Simulation summary

NaF3 [Pnnm]; r²SCAN; volume 12.7 Å³/atom
tin triphosphide [No. 166]; r²SCAN; volume 21.3 Å³/atom [experimental value: volume 20.65 Å³/atom (diffraction)]
sodium zinc antimonide [No. 129]; r²SCAN; volume 24.2 Å³/atom [experimental value: volume 24.61 Å³/atom (diffraction)]
Rb$_2$HfSe$_3$ [No. 15]; r2SCAN+rVV10; volume 33.5 Å³/atom
Li$_3$RhHg$_4$ [No. 229]; r²SCAN; volume 17.0 Å³/atom
dimercury sulfate [No. 51]; r2SCAN+D4; volume 16.6 Å³/atom [experimental value: Hg2SO4 (P2/c): volume 16.59 Å³/atom (295 K, diffraction)]
Ca(SCN)2 [C2/c]; r²SCAN; volume 17.3 Å³/atom [experimental value: volume 17.37 Å³/atom (diffraction)]
Sc$_{16}$O$_{21}$ [No. 2], no spin; r²SCAN; volume 12.9 Å³/atom
LiBiTe$_2$ [No. 166]; r2SCAN+rVV10; volume 29.3 Å³/atom
RhSbAs [No. 14]; r2SCAN+rVV10; volume 19.5 Å³/atom
Ba2CaBiP [P-6m2, #187]; r²SCAN; volume 38.0 Å³/atom
KLi2Cu3As2 [R-3m]; r2SCAN+rVV10; volume 18.1 Å³/atom
YSI [No. 59]; r2SCAN+D4; volume 34.8 Å³/atom
Mg$_4$ReN$_5$ [No. 87]; r2SCAN+rVV10; volume 9.8 Å³/atom
InSiTe$_3$ [No. 162]; rev-vdW-DF2; volume 31.2 Å³/atom
Zr2PTe2 [P-3m1]; optB86b-vdW; volume 25.2 Å³/atom